Simulation summary

CuNiTi$_{2}$ (P2$_{1}$/m), under uniaxial strain of +1.5% in the [001] direction by LDA → unit-cell parameter a 6.033 Å, b-axis length 2.995 Å, cell parameter along the c axis 6.490 Å, ρ 6.928 g/cm3, average nearest-neighbor distance ⟨d$_{NN}$⟩ 2.473 Å, d$_{min}$(Cu–first shell) 2.492 Å
ordered PbS$_{0.5}$Te$_{0.5}$ (P4/nmm), at p = 1.5 GPa by r2SCAN → unit-cell parameter a 4.408 Å, cell parameter along the c axis 12.38 Å, ρ 7.927 g/cm3, average nearest-neighbor distance ⟨d$_{NN}$⟩ 2.972 Å, d$_{min}$(S–first shell) 2.912 Å, longest S–neighbour distance in the first coordination sphere 3.117 Å
Se$_{4}$SnW (P2/m), at p = 4 GPa by rev-vdW-DF2 → unit-cell parameter a 5.528 Å, b-axis length 3.506 Å, cell parameter along the c axis 6.845 Å, ρ 7.758 g/cm3, average nearest-neighbor distance ⟨d$_{NN}$⟩ 2.560 Å, d$_{min}$(W–first shell) 2.498 Å
ordered W$_{0.25}$Mo$_{0.75}$N (Fmm2), under uniaxial strain of -1.6% in the [010] direction by PBEsol → unit-cell parameter a 5.702 Å, b-axis length 5.602 Å, cell parameter along the c axis 9.899 Å, ρ 11.09 g/cm3, average nearest-neighbor distance ⟨d$_{NN}$⟩ 2.151 Å, d$_{min}$(Mo–first shell) 2.144 Å
Ge$_{4}$S$_{3}$SnTe$_{2}$ (R3m) by rev-vdW-DF2 → unit-cell parameter a 4.028 Å, cell parameter along the c axis 51.48 Å, ρ 5.239 g/cm3, average nearest-neighbor distance ⟨d$_{NN}$⟩ 2.720 Å, d$_{min}$(Te–first shell) 2.818 Å, longest Te–neighbour distance in the first coordination sphere 3.160 Å
CoCu$_{2}$S$_{4}$Sn (Fmm2) by PBEsol → unit-cell parameter a 7.527 Å, b-axis length 7.559 Å, cell parameter along the c axis 10.47 Å, ρ 4.827 g/cm3, average nearest-neighbor distance ⟨d$_{NN}$⟩ 2.251 Å, d$_{min}$(Cu–first shell) 2.256 Å; vs experiment: CoCu2S4Sn (tetragonal, I-42m): density 4.577 g/cm³ (calculated from lattice parameters, X-ray)
HfO$_{6}$Sr$_{2}$Ti (P4/mmm) by PBE → unit-cell parameter a 5.707 Å, cell parameter along the c axis 4.069 Å, ρ 6.236 g/cm3, average nearest-neighbor distance ⟨d$_{NN}$⟩ 2.162 Å, d$_{min}$(Hf–first shell) 2.034 Å, longest Hf–neighbour distance in the first coordination sphere 2.074 Å
face-centered cubic Pd, at p = 3 GPa by r2SCAN → unit-cell parameter a 3.891 Å, ρ 11.99 g/cm3, average nearest-neighbor distance ⟨d$_{NN}$⟩ 2.752 Å, d$_{min}$(Pd–first shell) 2.752 Å, longest Pd–neighbour distance in the first coordination sphere 2.752 Å, volumetric change -1.529 %; vs experiment: Pd (cubic, Fm-3m) at ambient pressure: density 12.02 g/cm³ (293 K); Pd (fcc, Fm-3m) at ambient pressure: a = 3.89 Å
Mg3Sb2 (P-3m1), -1.5% biaxial strain in the (0001) plane by r2SCAN → unit-cell parameter a 4.499 Å, cell parameter along the c axis 7.298 Å, ρ 4.107 g/cm3, average nearest-neighbor distance ⟨d$_{NN}$⟩ 2.851 Å, d$_{min}$(Sb–first shell) 2.793 Å, longest Sb–neighbour distance in the first coordination sphere 3.085 Å; vs experiment: unstrained Mg3Sb2 (P-3m1): a = 4.55, c = 7.22 Å (powder X-ray diffraction); unstrained Mg3Sb2 (hexagonal, P-3m1): density 3.99 g/cm³ (298 K)
AgBr$_{2}$Cu (P3m1) by PBE → unit-cell parameter a 4.173 Å, cell parameter along the c axis 7.154 Å, ρ 5.097 g/cm3, average nearest-neighbor distance ⟨d$_{NN}$⟩ 2.533 Å, d$_{min}$(Cu–first shell) 2.464 Å, longest Cu–neighbour distance in the first coordination sphere 2.523 Å
CsLiN$_{2}$Sn (P$\bar{4}$m2) by PBEsol → unit-cell parameter a 3.743 Å, cell parameter along the c axis 6.778 Å, ρ 5.010 g/cm3, average nearest-neighbor distance ⟨d$_{NN}$⟩ 2.299 Å
AsMg$_{3}$P (Cmme), -1% (100) biaxial strain by PBE → unit-cell parameter a 8.578 Å, b-axis length 8.680 Å, cell parameter along the c axis 6.054 Å, ρ 2.635 g/cm3, average nearest-neighbor distance ⟨d$_{NN}$⟩ 2.612 Å, d$_{min}$(As–first shell) 2.653 Å
CuNa$_{3}$O$_{2}$ (Ibam), -0.8% (001) biaxial strain by PBEsol → unit-cell parameter a 5.239 Å, b-axis length 10.37 Å, cell parameter along the c axis 5.946 Å, ρ 3.383 g/cm3, average nearest-neighbor distance ⟨d$_{NN}$⟩ 2.094 Å, d$_{min}$(Cu–first shell) 1.865 Å
O$_{5}$SiW (Pm), +1.5% (001) biaxial strain by PBEsol → unit-cell parameter a 5.079 Å, b-axis length 3.308 Å, cell parameter along the c axis 6.242 Å, ρ 4.993 g/cm3, average nearest-neighbor distance ⟨d$_{NN}$⟩ 1.742 Å, d$_{min}$(O–first shell) 1.664 Å
MoSe$_{4}$Ta (P2/m), at p = 1 GPa by rev-vdW-DF2 → unit-cell parameter a 5.843 Å, b-axis length 3.385 Å, cell parameter along the c axis 6.239 Å, ρ 7.978 g/cm3, average nearest-neighbor distance ⟨d$_{NN}$⟩ 2.569 Å, d$_{min}$(Se–first shell) 2.560 Å
ordered AlAs$_{0.5}$Sb$_{0.5}$ (P3m1), under uniaxial strain of +4.5% in the [1$\bar{1}$00] direction by PBE → unit-cell parameter a 4.349 Å, cell parameter along the c axis 6.904 Å, ρ 3.790 g/cm3, average nearest-neighbor distance ⟨d$_{NN}$⟩ 2.553 Å, d$_{min}$(Al–first shell) 2.498 Å, longest Al–neighbour distance in the first coordination sphere 2.701 Å